formula & symmetry & system & method & remark & volume [Å³/atom] & lab value \\
\hline
fcc iron & Fm-3m & - & DFT (PBE) & not the ground state & 10.7 & volume 11.89 Å³/atom (diffraction) \\
FeB-type YNi & Pnma & +1.5% biaxial strain in the (100) plane & DFT (PBEsol) & - & 19.5 & unstrained YNi (Pnma): volume 20.34 Å³/atom (diffraction) \\
In3GaTe4 & I422 & biaxially strained by -3% in the (110) plane & DFT (PBEsol) & - & 28.2 & - \\
alpha-tin & - & - & r2SCAN meta-GGA & - & 35.4 & volume 34.19 Å³/atom (diffraction) \\
PtPdTe4 & P21/c & - & rev-vdW-DF2 & - & 24.5 & - \\
In2Al4PAs5 & Cm & - & MACE-MPA-0 (machine-learned potential) & - & 24.8 & - \\
Ta2AsP & Imm2 & under uniaxial strain of +0.75% in the [100] direction & DFT (PBE) & - & 16.8 & - \\
Zn2InAl3O8 & R-3m & - & r2SCAN meta-GGA & - & 10.2 & - \\